compound; symmetry; case; measured; functional; remark; result
Y3Ni2CuAl3; -; (10-10) film, about 12 Å thick (on the ordered crystal's own axes); -; HSE12; -; work function 2.93 eV
BaMg2Sb2; C2/c; As substituting for Sb, 1 in 16; -; HISS; -; "calculated widest gap near the Fermi level 1.883 eV; calculated gap between filled and empty levels 1.883 eV"
Br1 O1 Sc1; -; neutral Br vacancy (V_Br) in a sheet, 24-atom supercell; -; TASK; doubtful; ionization energy 4.30 eV
Ga4 In2 P1 Sb5; P3m1; -; -; r2SCAN; -; "lattice constant a 4.347 Å; lattice constant c 21.60 Å"
Ag1 La2 Pd4 Si3; P4̄m2; Li-on-Pd substitution (Li_Pd) (site 2 of 3), 1/16 substitution; -; r2SCAN; -; "lattice constant a 4.344 Å; lattice constant c 10.11 Å; mean distance from the doped site to its 4 nearest neighbours 2.581 Å; change in volume per atom 0.241 %"
CsTiTe2; C2/c; (001) surface, 8.8 Å film; -; HSE06; -; largest spin moment on one atom 0.994 μB
alpha-Mg₂C₃; -; (100) slab, slab thickness = 15.8 Å; -; HSE06; -; calculated smallest direct gap 2.252 eV
Ag1 Al3 Ta2; P6₃/mmc; (101̄0) slab, slab thickness = 4.5 Å; -; SOGGA; -; density of states within about 0.2 eV of the Fermi level 1.023 states/eV per atom
Hf3ZrO8; I-42m; neutral Hf vacancy (site 1 of 2), 24-atom cell; -; LDA; -; "calculated widest gap near the Fermi level 3.543 eV; calculated gap between filled and empty levels 0.000 eV"
Al2 Fe1 Mn4 V1; P4/mmm; -; -; LDA; -; calculated band gap 0.00 eV
Mg1 Tm1; Pm3̄m; -; -; MACE-MPA-0 (machine-learned potential); -; formation energy -0.06 eV per atom
As2 K2 Pb1 Sn1; P3m1; (112̄0) slab, slab thickness = 6.3 Å; -; HSE06; -; calculated band gap 0.94 eV
Cu3Al4; R-3m; (11-20) surface, 7.0 Å film; -; PBEsol; -; density of states within about 0.2 eV of the Fermi level 0.419 states/eV per atom
Bi2 S1 Te2; C2/m; -; Bi2 S1 Te2 (R-3m): band gap 0.22 eV (polycrystal, from the Seebeck coefficient against temperature); B3LYP; -; calculated band gap 0.99 eV
Ba1 Ga1 Mg1; P4/nmm; Sn-on-Ga substitution (Sn_Ga), 1/8 substitution; -; LDA; doubtful: it includes the strain energy of another functional's geometry; substitution energy -0.82 eV
Ag2 Pt3; R3̄m; (101̄1) slab, slab thickness = 4.8 Å; -; vdW-DF-C09; doubtful: it includes the strain energy of another functional's geometry; surface energy 2.16 J/m²
Cs2AgVS4; Fddd; (010) surface, 13.9 Å film; -; HISS; -; calculated smallest direct gap 2.487 eV
Al3 Pt1 Ti2; Cmmm; -; -; PBEsol; -; bulk modulus 145 GPa
Co1 P1 Se1; Pca2₁; (100) slab, slab thickness = 11.0 Å; -; HSE06; -; calculated smallest direct gap 1.089 eV
Ge2 Hf1 N8 Si3; R3̄m; neutral N interstitial (Nᵢ), 28-atom supercell; -; HSE06; -; largest shift of a host atom 0.520 Å
Mo2 O8 W1; P3̄m1; isolated sheet, 1L; -; rev-vdW-DF2; -; calculated band gap 0.00 eV
Sc2 Zn1 Zr1; -; (110) thin film, film thickness ~9 Å, plane indexed on the ordered lattice, Y replacing the outermost Sc atoms; -; PBEsol; -; "mean distance to the nearest neighbour 2.865 Å; height between the outermost atoms 7.398 Å; distance from a replaced site to the nearest atom of the rest of the film 2.940 Å"
Ir8 Nb1; I4/mmm; (110) slab, slab thickness = 17.4 Å; -; PET-OMAD-S (machine-learned potential); -; surface energy 2.79 J/m²
L12 VPd₃; -; -; -; LDA; -; magnetic moment 0.31 μB per atom
As1 Ga4 In2 P5; P3m1; Pb-on-Ga substitution (Pb_Ga) (site 2 of 4), Pb doping level: 6.25%; -; LDA; doubtful; "net spin moment of the cell 0.435 μB; largest spin moment on one atom 0.070 μB"
C1 Hf2 Rh6; Fm3̄m; (111) slab, slab thickness = 18.3 Å; -; r2SCAN; -; density of states within about 0.2 eV of the Fermi level 0.817 states/eV per atom
In3 Ni2; P3̄m1; Y-on-In substitution (Y_In) (6-fold site), Y doping level: 16.7%; -; vdW-DF2; -; density of states within about 0.4 eV of the Fermi level 0.491 states/eV per atom
Ag1 Al1; R3̄m; Sn-on-Al substitution (Sn_Al) (next to 3 Ag and 9 Al), 1/16 substitution; -; LDA; doubtful; density of states within about 0.4 eV of the Fermi level 0.285 states/eV per atom
Hf5 Rh4 Zn1; P4/mmm; Nb-on-Hf substitution (Nb_Hf) (site 1 of 3), 1/20 substitution; -; TASK; -; density of states within about 0.4 eV of the Fermi level 0.644 states/eV per atom
Ag2 Au10 Ca1; P1̄; neutral Ag vacancy (V_Ag), 26-atom simulation cell, with respect to the elemental phases; -; r2SCAN; -; formation energy 0.69 eV
Mg1 O1 Sc2 Zr1; P4/mmm; neutral Sc vacancy (V_Sc), 40-atom supercell; -; BLYP; -; density of states within about 0.4 eV of the Fermi level 0.699 states/eV per atom
Pb1 Te2 Zn1; R3m; isolated sheet, 1L; -; HSE06+D3; -; "mean distance to the nearest neighbour 2.777 Å; height between the outermost atoms 5.186 Å; lattice constant a 4.339 Å"